Compound; Space group; Case; Method; Remark; Result; observed
NbW3S8; P-6m2; +2% uniaxial strain along [0001]; GFN1-xTB (tight binding); -; "DOS near EF (about ±0.4 eV) 0.267 states/eV per atom; strain-induced change in total energy 1.562 meV/atom; uniaxial stress (tension positive) 1.402 GPa"; -
platinum ditelluride; -; sheet, uniaxial strain εxx = +2.25%, x ∥ shortest lattice vector; GGA-PBEsol; -; electron affinity χ 4.09 eV; -
HfGe2TiO8; Pmm2; +3% uniaxial strain along [010]; PBE+D3(BJ); -; electron effective mass m* 0.39 m0; -
trigonal GeSi₃; P3m1; ε = +1.6% along [0001], all other strain components zero; GGA-PBE; -; "strain-induced change in total energy 3.153 meV/atom; uniaxial stress (tension positive) 2.937 GPa"; -
tetragonal ZrWTe₈; P422; -; PET-MAD-S 1.6 (machine-learned potential); -; wavenumber of the lowest-lying optical phonon at the Brillouin zone centre (negative if imaginary) 59.40 cm⁻¹; -
Mg5Co9P7; P-6; +2% uniaxial strain along [0001], other dimensions held; GGA-PBEsol; -; "mean NN distance 2.284 angstrom; distance from magnesium to the closest atom in its first coordination shell 2.477 angstrom; distance from magnesium to the furthest atom in its first coordination sphere 3.136 angstrom"; -
wurtzite aluminium arsenide; -; -; HSEsol; -; calculated Eg 2.35 eV; AlAs (zinc blende, F-43m): band gap = 2.2 eV (300 K)
triclinic MnReS₄; P1̄; -0.75% strain applied along the [001] axis; PBE+D3(BJ); -; "distance from sulfur to the furthest atom in its first coordination sphere 2.471 angstrom; strain averaged over the two transverse directions 0.178 %"; -
orthorhombic Ge₃SiO₈; Cmmm; under biaxial strain of +1% in the (001) plane; rigid-ion Morse (force field); -; "strain-induced change in total energy 2.658 meV/atom; mean in-plane stress σ∥ (positive = tensile) 4.543 GPa"; -
rhombohedral Pb₂SeTe; R3̄m; under biaxial strain of -1% in the (0001) plane; GFN1-xTB (tight binding); -; mean atomic volume 27.8 Å³ per atom; -
rhombohedral KNbS₃; R3m; -; r²SCAN; -; heat of formation -1.18 eV per atom; -
RhCo6Ni; Pm; -; GGA-PBE; -; magnetization M 1.39 μB/atom; -
rhombohedral indium gallium zinc oxide; R3m; under biaxial strain of -1% in the (0001) plane; GGA-PBE; -; calculated Eg (direct) 1.210 eV; unstrained InGaZnO4 (R-3m): band gap = 3.5 eV (single crystal)
BiTeBr; P63mc; -; PET-MAD-S 1.6+D3(BJ) (machine-learned potential); -; wavenumber of the lowest-lying optical phonon at the Brillouin zone centre (negative if imaginary) 19.69 cm⁻¹; -
orthorhombic lead(II) zirconate; Amm2; under biaxial strain of +2.4% in the (001) plane; GGA-PBEsol; -; calculated Eg 2.57 eV; -
monoclinic HfGeSi₂O₈; Pm; under biaxial strain of +3% in the (010) plane; GGA-PBEsol; -; "distance from hafnium to the furthest atom in its first coordination sphere 2.171 angstrom; strain perpendicular to the (010) plane -1.703 %"; -
simple cubic elemental bismuth; Pm3̄m; -; GGA-PBE; -; K0 47 GPa; Bi (I, R-3m): bulk modulus = 31.5 GPa
PbCdSSe; P3m1; +0.5% uniaxial strain along [11-20]; GGA-PBE; doubtful; electron effective mass m* 0.28 m0; -
monoclinic CoNiSi₄; C2/m; -; GGA-PBE; -; "cell parameter a 12.62 angstrom; unit-cell edge length b 3.803 angstrom; lattice constant c 6.596 angstrom; crystal density 4.902 g/cc; mean NN distance 2.313 angstrom; β (conventional cell) 100.1 deg"; -
BiScSTe₂; -; sheet, +3% in-plane biaxial strain; r²SCAN; -; "mean NN distance 2.930 angstrom; distance between the outermost atomic planes 6.604 angstrom; distance from sulfur to the closest atom in its first coordination shell 2.869 angstrom; distance from sulfur to the furthest atom in its first coordination sphere 3.065 angstrom"; -
monoclinic CdHg₂S₃; Cm; under biaxial strain of -1% in the (100) plane; PBEsol+D3(BJ); -; "strain-induced change in total energy 1.420 meV/atom; mean in-plane stress σ∥ (positive = tensile) -0.934 GPa"; -
Hf3Si3N8; R3; -; GGA-PBE; doubtful: it includes the strain energy of another functional's geometry; heat of formation -1.28 eV per atom; -
Y2AlSi2; Immm; +1.5% biaxial strain in the (001) plane; LDA; -; DOS near EF (about ±0.2 eV) 0.496 states/eV per atom; -
tetragonal Cd₂SeS; P4̄m2; ε_biax = +1.5% in the (001) plane, all other strains zero; SevenNet-0 (machine-learned potential); -; wavenumber of the lowest-lying optical phonon at the Brillouin zone centre (negative if imaginary) 51.58 cm⁻¹; -
tetragonal manganese nickel nitride; P4̄m2; -; GGA-PBEsol; -; "DOS near EF (about ±0.4 eV) 0.905 states/eV per atom; highest spin moment of any atom 2.137 Bohr magnetons"; -
aluminium monoselenide; -; sheet; LDA; -; electron affinity χ 3.56 eV; -
orthorhombic MgZnSiO₄; Imma; -1.2% strain applied along the [001] axis; GGA-PBEsol; -; calculated Eg 3.07 eV; -
tetragonal CuFe₂Co₂Ni₇; P4̄m2; +2.25% [110]/[001] shear strain; GGA-PBEsol; -; "mean NN distance 2.417 angstrom; distance from copper to the closest atom in its first coordination shell 2.459 angstrom; distance from copper to the furthest atom in its first coordination sphere 2.510 angstrom"; -
rhombohedral yttrium monoaluminate; R32; ε = +2.4% along [11̄00], all other strain components zero; r²SCAN; -; calculated Eg (direct) 4.719 eV; -
monoclinic Mg₂GeSiN₄; Pc; -1% strain applied along the [100] axis; rSCAN; -; directionally averaged hole effective mass (harmonic mean) 1.504 m0; -
monoclinic zirconium titanate; P2₁; -; LDA; -; calculated Eg 2.55 eV; ZrTiO4 (alloy, Pbcn): band gap = 3.65 eV (diffuse reflectance at room temperature)
hexagonal TiBi; P6₃/mmc; -; r²SCAN; -; wavenumber of the lowest-lying optical phonon at the Brillouin zone centre (negative if imaginary) 101.1 cm⁻¹; -